{"compound": "MnB4 (manganese tetraboride)", "space_group": "Pnnm, orthorhombic", "system": "uniaxial strain ε = -1.5% along [001]", "method": "DFT (PBEsol)", "lattice constant a [Å]": 4.584, "lattice constant b [Å]": 5.342, "lattice constant c [Å]": 2.875, "density [g/cm³]": 4.631, "mean distance to the nearest neighbour [Å]": 1.770, "shortest distance from Mn to its first shell of neighbours [Å]": 2.003, "experimental value": "unstrained MnB4 (C2/m): density 4.45 g/cm³ (X-ray density)"}
{"compound": "AgSe2O5", "space_group": "C2/c", "system": "-3% biaxial strain in the (001) plane", "method": "r2SCAN+D3(BJ)", "lattice constant a [Å]": 11.95, "lattice constant b [Å]": 5.411, "lattice constant c [Å]": 7.628, "density [g/cm³]": 4.952, "mean distance to the nearest neighbour [Å]": 1.750, "shortest distance from Se to its first shell of neighbours [Å]": 1.674}
{"compound": "In4TeSe2S", "space_group": "P3m1", "method": "r2SCAN+D3(BJ)", "lattice constant a [Å]": 4.060, "lattice constant c [Å]": 17.02, "density [g/cm³]": 5.309, "mean distance to the nearest neighbour [Å]": 2.666}
{"compound": "RuRh", "space_group": "P-3m1", "system": "+2% uniaxial strain along [11-20]", "method": "DFT (r2SCAN)", "lattice constant a [Å]": 2.710, "lattice constant c [Å]": 17.16, "density [g/cm³]": 12.26, "mean distance to the nearest neighbour [Å]": 2.636, "shortest distance from Ru to its first shell of neighbours [Å]": 2.615, "longest distance from Ru to its first shell of neighbours [Å]": 2.762}
{"compound": "coesite (SiO2)", "space_group": "C2/c", "system": "-2% biaxial strain in the (100) plane", "method": "DFT (r2SCAN)", "lattice constant a [Å]": 7.186, "lattice constant b [Å]": 12.15, "lattice constant c [Å]": 6.994, "density [g/cm³]": 2.987, "mean distance to the nearest neighbour [Å]": 1.604, "shortest distance from Si to its first shell of neighbours [Å]": 1.585, "experimental value": "SiO2 (C2/c): a = 7.146, b = 12.392, c = 7.178 Å (single crystal, single-crystal X-ray diffraction, on the paper's own axes); unstrained SiO2 (α tridymite, C2/c): density 2270 kg/m³"}
{"compound": "CaSn2Te3", "space_group": "Immm, orthorhombic", "method": "DFT (r2SCAN)", "lattice constant a [Å]": 4.522, "lattice constant b [Å]": 6.375, "lattice constant c [Å]": 13.62, "density [g/cm³]": 5.585, "mean distance to the nearest neighbour [Å]": 3.188}
{"compound": "H2V2O5", "space_group": "C2/m, monoclinic", "system": "ε_biax = -1.2% in the (001) plane", "method": "DFT (r2SCAN)", "lattice constant a [Å]": 11.84, "lattice constant b [Å]": 2.842, "lattice constant c [Å]": 4.868, "density [g/cm³]": 3.743, "mean distance to the nearest neighbour [Å]": 1.379, "shortest distance from O to its first shell of neighbours [Å]": 1.014, "experimental value": "H2V2O5 (C2/m): a = 12.208, b = 2.997, c = 4.84 Å (nanostructure, powder X-ray diffraction, on the paper's own axes)"}
{"compound": "WAg", "space_group": "Pm-3m, cubic", "system": "P = 9 GPa", "method": "DFT (r2SCAN)", "lattice constant a [Å]": 3.158, "density [g/cm³]": 15.38, "mean distance to the nearest neighbour [Å]": 2.735, "shortest distance from W to its first shell of neighbours [Å]": 2.735, "longest distance from W to its first shell of neighbours [Å]": 2.735, "change in volume [%]": -3.699}
{"compound": "Sr5S4Se", "space_group": "C2/m, monoclinic", "method": "hybrid DFT (HSE06)", "lattice constant a [Å]": 14.28, "lattice constant b [Å]": 4.302, "lattice constant c [Å]": 10.55, "density [g/cm³]": 3.802, "mean distance to the nearest neighbour [Å]": 3.018, "β of the conventional cell [°]": 119.5}
{"compound": "HfZr4N5", "space_group": "I4/mmm, tetragonal", "method": "DFT (r2SCAN)", "lattice constant a [Å]": 3.229, "lattice constant c [Å]": 22.92, "density [g/cm³]": 8.522, "mean distance to the nearest neighbour [Å]": 2.270, "shortest distance from N to its first shell of neighbours [Å]": 2.237, "longest distance from N to its first shell of neighbours [Å]": 2.324}
{"compound": "AuSn4InSb4", "space_group": "P2, monoclinic", "system": "uniaxial strain ε = -1.5% along [001]", "method": "DFT (PBEsol)", "lattice constant a [Å]": 6.614, "lattice constant b [Å]": 6.564, "lattice constant c [Å]": 6.538, "density [g/cm³]": 8.036, "mean distance to the nearest neighbour [Å]": 2.914, "shortest distance from Sb to its first shell of neighbours [Å]": 2.905}
{"compound": "Hf2ZrVN4", "space_group": "Pmmm, orthorhombic", "system": "P = 3 GPa", "method": "DFT (r2SCAN)", "lattice constant a [Å]": 3.183, "lattice constant b [Å]": 4.470, "lattice constant c [Å]": 6.268, "density [g/cm³]": 10.34, "mean distance to the nearest neighbour [Å]": 2.210, "shortest distance from V to its first shell of neighbours [Å]": 2.200}